First-principles data

Q: What does hybrid DFT (HSE06) give for hexagonal ScAs [P63/mmc]?
A: The E_f is -1.54 eV atom⁻¹.
In experiments on ScAs (Fm-3m), the formation enthalpy is -268 kJ/mol (298 K, thermochemical tables).

Task: estimate the PET-OMat-S (machine-learned potential) result for tetragonal Ta4Ru5 [I4/mmm].
Answer: E_f -0.24 eV atom⁻¹

Q: What does DFT (r2SCAN) give for TaMn2AlB4 [Pmmm]?
A: The E_f is -0.50 eV atom⁻¹.

Task: estimate the SevenNet-l3i5+D3(BJ) (machine-learned potential) result for triclinic Ge6H16O4P2 [P-1].
Answer: E_f -0.29 eV atom⁻¹

Q: What does DFT (LDA) give for monoclinic Cu8In2Sb [C2/m] (remark: doubtful: it includes the strain energy of another functional's geometry)?
A: The E_f is 0.13 eV atom⁻¹.

Q: What does LAK give for Cu3Ag [P63/mmc] (remark: doubtful: it includes the strain energy of another functional's geometry)?
A: The E_f is 0.14 eV atom⁻¹.

Task: estimate the PET-OMat-S (machine-learned potential) result for ZnInGaSe3Te [P1] (P1 order with 50% unlike pairs).
Answer: E_f -0.55 eV atom⁻¹

Task: estimate the MACE-MPA-0+D3(BJ) (machine-learned potential) result for rhombohedral K2O [R-3m].
Answer: E_f -1.17 eV atom⁻¹
Measurements on K2O (Fm-3m) find a formation enthalpy of -361.5 kJ/mol (298 K).

Q: What does PET-OMat-S (machine-learned potential) give for ZrMoN2 [P-6]?
A: The E_f is -1.03 eV atom⁻¹.

Task: estimate the PBEsol+D3(BJ) result for Cs3Na3Bi2 [P3m1] (remark: doubtful: it includes the strain energy of another functional's geometry).
Answer: E_f -0.43 eV atom⁻¹

Q: What does LAK give for monoclinic HgN4H8Cl2 [C2/m] (remark: doubtful: it includes the strain energy of another functional's geometry)?
A: The E_f is -0.32 eV atom⁻¹.

Q: What does HSE06+D3(BJ) give for monoclinic HfSbS4 [C2/m] (remark: doubtful: it includes the strain energy of another functional's geometry)?
A: The E_f is -1.02 eV atom⁻¹.

Q: What does r²SCAN+D3(BJ) give for triclinic C4H6Cl10Si4 [P-1]?
A: The E_f is -0.89 eV atom⁻¹.

Q: What does SevenNet-l3i5 (machine-learned potential) give for ZrCu8 [I4/mmm]?
A: The E_f is 0.00 eV atom⁻¹.

Task: estimate the DFT (r2SCAN) result for Pb2ZnSnTe4 [P4/mmm].
Answer: E_f -0.31 eV atom⁻¹

Task: estimate the RPA@r²SCAN result for tetragonal Al2Cu [I4/mmm].
Answer: E_f -0.08 eV atom⁻¹
Experimentally, Al2Cu (θ, I4/mcm) has a formation enthalpy of -40.2 kJ/mol.

Task: estimate the DFT (r2SCAN) result for Sc2Co4MgZn [Amm2] (remark: doubtful: it includes the strain energy of another functional's geometry).
Answer: E_f -0.01 eV atom⁻¹

Q: What does DFT-PBEsol give for orthorhombic PdFe5B2 [Immm]?
A: The E_f is -0.11 eV atom⁻¹.

Task: estimate the DFT-PBEsol result for Au4Ag3CdIn [P-1] (P-1 order with 67% unlike pairs).
Answer: E_f -0.13 eV atom⁻¹

Q: What does MS2 give for AuGaOS [P21/c] (remark: doubtful: it includes the strain energy of another functional's geometry)?
A: The E_f is -0.78 eV atom⁻¹.

Q: What does DFT (r2SCAN) give for rhombohedral NaLaTi2O6 [R3]?
A: The E_f is -3.30 eV atom⁻¹.

Q: What does RPA@r²SCAN give for rhombohedral CdAlAsTe [R3m]?
A: The E_f is -0.50 eV atom⁻¹.

Task: estimate the hybrid DFT (HSE06) result for hexagonal RbLa2TlSe4 [P-6m2].
Answer: E_f -1.82 eV atom⁻¹

Task: estimate the SevenNet-0 (machine-learned potential) result for tetragonal MoTi4N5 [I4/mmm].
Answer: E_f -1.45 eV atom⁻¹